Mg1 Pb1 Y1 Zn2 (I-4m2) by WC -> mean density of states in a window of roughly ±0.2 eV centred on EF 0.253 states/eV per atom
Ga1 H1 Rb1 (R-3m), at the lattice parameters of KGaH by r2SCAN meta-GGA -> mean density of states in a window of roughly ±0.2 eV centred on EF 0.043 states/eV per atom
L10 CoPt (P4/mmm), -2% uniaxial strain along [001] by TM -> mean density of states in a window of roughly ±0.2 eV centred on EF 0.898 states/eV per atom, average electron speed at the Fermi level 4.215 10⁵ m/s, spin polarisation near the Fermi level -56.43 %, highest spin magnetic moment among all atomic sites 1.934 μ_B, ΔE vs. the undeformed cell 3.931 meV per atom, uniaxial tensile stress (negative in compression) -4.625 GPa [experiment: CoPt (P4/mmm): ordered moment = 1.7 μB (for Co, on a powder)]
In2 Zn1 (I4/mcm), at the lattice parameters of AgIn2 by r2SCAN meta-GGA -> mean density of states in a window of roughly ±0.2 eV centred on EF 0.367 states/eV per atom, isotropically averaged Drude plasma energy 8.941 eV, intraband plasma energy for polarisation parallel to the basal plane 8.900 eV, Drude plasma frequency for light polarized along c 9.022 eV, (ρλ)_avg over directions 8.634 10⁻¹⁶ Ω m², basal-plane ρλ 8.675 10⁻¹⁶ Ω m²
Ir1 Nb1 P1 (P-62m) by vdW-DF3-opt1 -> mean density of states in a window of roughly ±0.2 eV centred on EF 0.710 states/eV per atom
Al1 Ge2 Pd1 Sr1 (I-4m2) by WC -> mean density of states in a window of roughly ±0.2 eV centred on EF 0.242 states/eV per atom
Ca1 Hf1 Ir1 (P4/nmm) by HSE03+SOC -> mean density of states in a window of roughly ±0.2 eV centred on EF 0.944 states/eV per atom
Ba2 O6 Ru1 Ta1 (Fm-3m) by PBEsol+U+SOC -> mean density of states in a window of roughly ±0.2 eV centred on EF 0.364 states/eV per atom, highest spin magnetic moment among all atomic sites 0.747 μ_B, largest magnitude of the atomic orbital moment μL 0.081 μ_B
CaMn2As2 (P-3m1) by TM (remark: not the ground state) -> mean density of states in a window of roughly ±0.2 eV centred on EF 0.703 states/eV per atom, spin polarisation near the Fermi level -12.39 %, highest spin magnetic moment among all atomic sites 2.689 μ_B
Mo1 Te6 V2 (C2/m), uniaxially strained by -2.25% along [010] by rVV10 -> mean density of states in a window of roughly ±0.2 eV centred on EF 0.512 states/eV per atom, ΔE vs. the undeformed cell 4.118 meV per atom, uniaxial tensile stress (negative in compression) -2.102 GPa
ZrSi2-type HfSi2, (010) in-plane biaxial strain of +1.5% by M06-SX -> mean density of states in a window of roughly ±0.2 eV centred on EF 0.203 states/eV per atom
Co1 Fe1 Pt4 Ta2 (Cmmm) by r2SCAN meta-GGA -> mean density of states in a window of roughly ±0.2 eV centred on EF 0.479 states/eV per atom, spin polarisation near the Fermi level -46.96 %, highest spin magnetic moment among all atomic sites 2.707 μ_B